HSE06@PBE predicts that a PbSnS2(10-10) slab [R-3m] (7.1 Å thick layer) has a calculated band gap of 1.24 eV. When bulk PbSnS2 (Pnma) is measured, the optical gap is 1.05 eV.
AM05 gives the (10-10) surface of HfN [P63/mmc] (13.6 Å film) (remark: doubtful: it includes the strain energy of another functional's geometry) a surface energy γ of 2.50 J m-2.
PBE gives a neutral Al interstitial in InGa3Al2As6 [P3m1] (36-atom cell, from the pure elements) (remark: doubtful) an E_form of 2.70 eV.
HSE06@PBE gives a PbSnSTe(11-20) slab [R3m] (6.6 Å thick layer) a VBM depth below vacuum of 4.70 eV.
PBE+D3(BJ) predicts that monoclinic Li2SO4 has a volume per atom of 11.7 Å³ per atom. In experiments on it, the volume is 11.70 Å³/atom (diffraction).
WC predicts that ZnGeN2 [R3m] (remark: doubtful: it includes the strain energy of another functional's geometry) has a formation enthalpy of -0.25 eV per atom.
MACE-MPA-0 (machine-learned potential) gives Sn3Si [P-4m2] a bulk modulus B0 of 48 GPa.
MACE-MPA-0+D3(BJ) (machine-learned potential) predicts that Te substituting for Se in Mg3S2Se [P-3m1] (1 in 4) has a ΔE_sub of 1.59 eV.